DFT results

When Hf6NiGe2 (space group #189) (+1% axial strain in the [0001] direction) is calculated with hybrid DFT (HSE06), the volume per atom is 19.1 Å^3/atom.

We ran DFT-LDA on Ca4Ir2InGaN2 (space group I4/mmm) and found that its D(E) averaged from about 0.4 eV below to about 0.4 eV above EF is 0.449 states/eV per atom.

We ran PBEsol+SOC on NbMoSSe3 (space group #156) and found that its computed bandgap is 0.00 eV.

When SrYAgSe3 (space group #12) is calculated with WC, the electron effective mass is 0.39 mₑ.

We ran WC on Sr2HgO3 (space group R-3m) and found that its volume per atom is 18.6 Å^3/atom.

We ran HISS on Au2InSn7 (space group #1) and found that its D(E) averaged from about 0.4 eV below to about 0.4 eV above EF is 0.320 states/eV per atom.

When RhNi3 (space group #139) is calculated with hybrid DFT (HSE06) (remark: doubtful: the cell isn't fully relaxed), the C44 is -23.38 GPa and the max. atomic spin moment ms is 1.190 μ_B.

When Ba2Cu2Cd2S5 (space group #12) (+2% axial strain in the [001] direction) is calculated with hybrid DFT (HSE06), the computed min. direct gap is 2.190 eV. Experimentally, unstrained Ba2Cu2Cd2S5 (C2/m) has a band gap of 2.21 eV (UV-vis diffuse reflectance).

When PbWO3 (space group #221) is calculated with hybrid DFT (HSE06), the D(E) averaged from about 0.4 eV below to about 0.4 eV above EF is 0.337 states/eV per atom and the maximum phonon frequency at Γ (simulation cell) is 662.6 cm⁻¹.

When Rb4H3Cl (space group #221) is calculated with hybrid DFT (HSE06) (remark: doubtful: it includes the strain energy of another functional's geometry), the mixing enthalpy with respect to Fm-3m RbCl and Fm-3m RbH is 25.11 meV per atom.

When VSnS3Se (space group #156) is calculated with HSE06+D3(BJ), the max. atomic spin moment ms is 1.650 μ_B.

When BaCa2Br6 (space group P-31m) (+2.4% uniaxial strain along [0001], other dimensions held) is calculated with hybrid DFT (HSE06), the computed bandgap is 5.87 eV.

When TaNbV3 (space group #8) (external pressure of 12 GPa) is calculated with DFT (PBEsol), the softest optical mode frequency at q = 0 (negative if unstable) is 143.3 cm⁻¹.

We ran DFT (PBEsol) on IrSbP (space group #14) (-3% (001) biaxial strain) and found that its volume per atom is 17.6 Å^3/atom.

When RhPdO2 (space group #166) (uniaxially strained by -3% along [11-20], zero transverse strain) is calculated with DFT (r2SCAN), the D(E) averaged from about 0.2 eV below to about 0.2 eV above EF is 0.134 states/eV per atom, the elastic strain energy is 8.339 meV per atom and the uniaxial stress (+ tensile, − compressive) is -7.705 GPa.

We ran hybrid DFT (HSE06) on NiPd3Si8 (space group #221) and found that its volume per atom is 15.2 Å^3/atom.